First-principles data

[DFT-PBEsol] ordered W₀.₅Mo₀.₅S₂, atomically thin sheet, +1.6% uniaxial strain along the shortest lattice vector: resulting in-plane strain in the transverse direction = -0.358 %
[revTPSS] ZrTe (P-6m2): V/N = 23.6 Å3/atom; vs observed: volume 23.68 Å³/atom (diffraction)
[DFT-PBE] trigonal Ti₃Nb₃Al₂C₄ (P3m1): V/N = 13.1 Å3/atom
[DFT-PBE] rhombohedral ordered FeGe₀.₂₅Si₀.₇₅ (R3), +2% (0001) biaxial strain: V/N = 11.8 Å3/atom
[DFT-PBE] skutterudite RhSb₃: Voigt–Reuss–Hill shear modulus = 52.16 GPa, Hill Young's modulus EH = 130.8 GPa, second-order elastic constant C11 = 173.1 GPa, second-order elastic constant C12 = 46.59 GPa, second-order elastic constant C44 = 45.84 GPa, ν (Hill average) = 0.254
[DFT-r2SCAN] IrAl3 (R-3m), -2.4% uniaxial strain along [1-100]: DOS within ~0.2 eV of EF = 0.356 states/eV per atom, total energy per atom referenced to zero strain = 5.906 meV/atom, tension-positive uniaxial stress = -5.322 GPa
[DFT (LDA)] tetragonal Na₂MnGeS₄ (I-42m), -3.6% (110) biaxial strain: magnetic moment per atom = 0.00 Bohr magnetons per atom
[PET-OMAD-S+D3(BJ) (machine-learned potential)] monoclinic ordered CuInS₁.₅Se₀.₅ (C2), +0.5% uniaxial strain parallel to [010]: V/N = 20.9 Å3/atom
[WC] cubic AlAs (Fm-3m), in the unit cell of AlP: DOS within ~0.2 eV of EF = 0.320 states/eV per atom, average Fermi velocity = 7.751 10⁵ m/s
[PBE+U] orthorhombic Ca₄Ni₆MoO₁₆ (Fmm2): ΔHf = -1.75 eV atom⁻¹
[DFT-PBEsol] tetragonal MnRu₃ (P4/mmm): magnetic moment per atom = 0.00 Bohr magnetons per atom
[PET-MAD-S 1.6 (machine-learned potential)] quartz (SiO₂) (P3₂21): V/N = 12.6 Å3/atom; vs observed: volume 12.55 Å³/atom (diffraction)
[DFT-PBEsol] tetragonal YBaCuRuO₅ (P4mm): V/N = 12.6 Å3/atom
[DFT-PBEsol] Li6BiSbO8 (P2): calculated density = 5.269 g/cm3, avg. NN distance rNN = 2.034 Å, cell length a = 5.156 Å, cell parameter along the b axis = 6.189 Å, c = 5.205 Å, interaxial angle β in the conventional cell = 108.3 °
[DFT-HSE06] Sb2Te3, sheet, -1.5% biaxial strain in its plane: valence band maximum below the vacuum level = 4.88 eV
[DFT (LDA)] hexagonal MoSSe (P-6m2), -2% (0001) biaxial strain: V/N = 17.5 Å3/atom